DFT results

* Sn₃Si (P4̄m2, no. 115), -3% equibiaxial strain in (100): PBE+SOC mean atomic volume 31 Å3/atom
* Ba2ZnS3 (Pnma), -1.5% biaxial strain in the (001) plane: WC mean atomic volume 25 Å3/atom [lab value: unstrained Ba2ZnS3 (Pnma): volume 26.74 Å³/atom (diffraction)]
* B2 LaMg (Pm-3m): PBEsol mean atomic volume 30 Å3/atom [lab value: volume 31.17 Å³/atom (diffraction)]
* Rh₂Sb (Fm3̄m, no. 225): MACE-MPA-0 (machine-learned potential) mean atomic volume 18 Å3/atom [lab value: Rh2Sb (Pnma): volume 15.89 Å³/atom (diffraction)]
* In₄B₄As₃Sb₅ (Pmm2, no. 25), +1.5% axial strain in the [100] direction: PBEsol mean atomic volume 23 Å3/atom
* Ag₂PbTiO₄ (I4̄m2, no. 119): PBE mean atomic volume 14 Å3/atom
* hexagonal InN, -1% equibiaxial strain in (112̄0): PBEsol mean atomic volume 15 Å3/atom [lab value: unstrained InN (P63mc): volume 15.39 Å³/atom (diffraction)]
* AgCoNiF6 (P42nm): PBE+U mean atomic volume 13 Å3/atom
* Y₂HfTiO₇ (Cm, no. 8), under an applied pressure of 2.5 GPa: PBE mean atomic volume 13 Å3/atom
* As₄S₄TeSe (Imm2, no. 44), -1.5% axial strain in the [100] direction: rev-vdW-DF2 mean atomic volume 26 Å3/atom
* LiFeP2O7 (P21): CHGNet 0.3.0 (machine-learned potential) mean atomic volume 12 Å3/atom [lab value: volume 11.51 Å³/atom (diffraction)]
* GeSb₂S₄ (R3m, no. 160): LDA mean atomic volume 22 Å3/atom
* InBa₂NbO₆ (P4/mmm, no. 123): MACE-MPA-0 (machine-learned potential) mean atomic volume 15 Å3/atom
* TaWC₂ (R3̄m, no. 166), -1.5% equibiaxial strain in (101̄0): PBE mean atomic volume 11 Å3/atom
* SrSc₂NbO₆ (R32, no. 155), under an applied pressure of 1.5 GPa: PBE mean atomic volume 13 Å3/atom
* Sr₂HgMoO₆ (Fm3̄m, no. 225), under an applied pressure of 7.5 GPa: AM05 mean atomic volume 14 Å3/atom
* Co₂Au₃In₃ (P3m1, no. 156), -1.5% axial strain in the [0001] direction: rVV10 mean atomic volume 22 Å3/atom
* LiNi3Cu3Sn (Amm2), -0.8% biaxial strain in the (100) plane: r2SCAN mean atomic volume 12 Å3/atom
* AgNiCu₂ (Cm, no. 8): EAM (force field) mean atomic volume 13 Å3/atom
* Na2LiFeF6 (P-3m1): PBE+U mean atomic volume 13 Å3/atom
* HfZr₃C₄ (C2/m, no. 12): SevenNet-l3i5 (machine-learned potential) mean atomic volume 13 Å3/atom
* Te₂V₂O₉ (Fdd2, no. 43), -1% equibiaxial strain in (001): PBE mean atomic volume 14 Å3/atom [lab value: unstrained Te2V2O9 (Fdd2): volume 13.21 Å³/atom (diffraction)]
* CaB₂CrO₆ (R3̄, no. 148): PET-OMat-S (machine-learned potential) mean atomic volume 11 Å3/atom
* YAlO₃ (R3̄c, no. 167): PBEsol mean atomic volume 10 Å3/atom [lab value: YAlO3 (P63/mmc): volume 12.34 Å³/atom (diffraction)]